Computed values

formula  symmetry  case  experiment  theory  remark  magnetic moment per atom [Bohr magnetons per atom]
monoclinic Fe₂Pt₂PdNi₂  C2/m  +1% strain along the [001] axis, no transverse cell relaxation  -  GGA-PBEsol  -  1.16
Y3MnAl3SiGe  P-6  spins ferromagnetic  -  HISS  -  0.38
cubic Fe₇InN₂  Fm3̄m  under biaxial strain of -0.75% in the (001) plane  -  PBEsol+SOC  -  1.16
hexagonal Ti₂CuAl₃  P6₃/mmc  +3.6% [112̄0]/[0001] shear strain  -  r²SCAN  -  0.28
D019 MoCo₃  P6₃/mmc  -3% strain along the [11̄00] axis, no transverse cell relaxation  -  GGA-PBEsol  -  0.16
orthorhombic Ca₂MnSe₃  Cmcm  alternating spin-up and spin-down (001) planes  -  DFT-LDA  -  0.00
hexagonal Mn₃Se₄  P6₃/m  magnetic ordering: ferromagnetic  -  GGA-PBEsol  -  1.22
trigonal SrCoPdO₆  P3̄1c  -  -  BEEF-vdW  -  0.33
calcite-type iron borate  -  -1% [0001] uniaxial strain  -  r2SCAN+rVV10  -  0.00
Heusler MnCo₂Sn  -  -  saturation moment per atom = 1.27 μB (saturation magnetisation)  HSE  -  1.52
monoclinic Co₂Cu₃Fe₃  Pm  -  -  GGA-PBEsol  -  1.33
NiTeMoO6  P21212  -  -  rVV10  not the ground state  0.22
orthorhombic Mn₃Fe₂Co₃  Pmm2  -  -  HISS  -  1.47
V2CrTe6  C2/m  -  -  vdW-DF  -  0.54
monoclinic MnPdNi  C2/m  P = 5 GPa  -  GGA-PBEsol  -  1.46
tetragonal RuCuZn₂  P4₂/mmc  -  -  GGA-PBEsol  -  0.08
monoclinic ferrous pyrophosphate  C2/m  -  -  TPSS  -  0.73
hexagonal CeZnCd  P6₃/mmc  -  -  GGA-PBEsol  -  0.29
B2 TiCo  -  -  -  r2SCAN+SOC  -  0.45
zircon gadolinium vanadate  -  -2.4% strain along the [001] axis, no transverse cell relaxation  -  HSE  -  1.17
IrCo2Ni2Al5  R3m  -  -  HSE  -  0.28
rhombohedral copper(I) hexafluoroantimonate  R3̄  -  -  rev-vdW-DF2  -  0.01
InCr4NiSe8  F-43m  +0.75% uniaxial strain along [001]  -  BEEF-vdW  doubtful  0.78
monoclinic NaSr₂Fe₂N₃  C2/c  -4.5% strain along the [100] axis, no transverse cell relaxation  -  GGA-PBEsol  -  0.00